DFT results

We ran DFT-LDA on a sheet of Ge2SSe and found that its calculated smallest direct gap is 1.070 eV. When Rb2Mg2SbBi (space group P4mm) (+1% uniaxial strain along [001]) is calculated with GW (G0W0@PBE), the calculated smallest direct gap is 0.958 eV. We ran PBE0 on Sc2GaN3 (space group #139) and found that its calculated smallest direct gap is 2.349 eV. When SbS2 (space group C2/c) is calculated with GGA-PBEsol, the calculated smallest direct gap is 0.592 eV. When YGa4InN6 (space group #156) is calculated with PBEsol0, the calculated smallest direct gap is 2.534 eV. We ran GGA-PBEsol on a sheet of SnGeS2Se2 (+1% uniaxial strain along a shortest lattice vector) and found that its calculated smallest direct gap is 0.395 eV. We ran HSE03 on CuAu-ordered GaAlN2 (space group P-4m2) and found that its calculated smallest direct gap is 4.109 eV. When ordered In0.5Al0.5Sb (space group #31) (biaxially strained by -1.5% in the (100) plane) is calculated with LAK, the calculated smallest direct gap is 1.006 eV. We ran r²SCAN on B2AlSb3 (space group #44) and found that its calculated smallest direct gap is 0.750 eV. When ZrZnK2O4 (space group #216) is calculated with GGA-PBEsol, the calculated smallest direct gap is 2.070 eV. When Cd2ZnSe3 (space group P3m1) is calculated with GGA-PBEsol, the calculated smallest direct gap is 0.541 eV. In experiments on Cd2ZnSe3 (alloy, P63mc), the band gap is 1.99 eV (295 K, photoluminescence). We ran TPSS on potassium tetrabromopalladate (K2PdBr4) (space group #123) (keeping the K2PdCl4 lattice) and found that its calculated smallest direct gap is 1.225 eV. We ran GGA-PBEsol on h-ScN (space group P63/mmc) (started as wurtzite) and found that its calculated smallest direct gap is 1.042 eV. Experimentally, ScN (rock-salt, Fm-3m) has a smallest direct gap of 2.1 eV. When ordered In0.75Ga0.25Te (space group #156) (biaxially strained by +1% in the (0001) plane) is calculated with PBE+D3(BJ) (remark: doubtful: the gap is so narrow that the bands may be crossed or inverted), the calculated smallest direct gap is 0.035 eV. We ran WC on ordered Sn0.5Si4.5C (space group #143) (biaxially strained by +2% in the (0001) plane) and found that its calculated smallest direct gap is 1.134 eV. When In2GaPSb2 (space group I-4m2) (+2% uniaxial strain along [001], other dimensions held) is calculated with PBE0, the calculated smallest direct gap is 0.860 eV.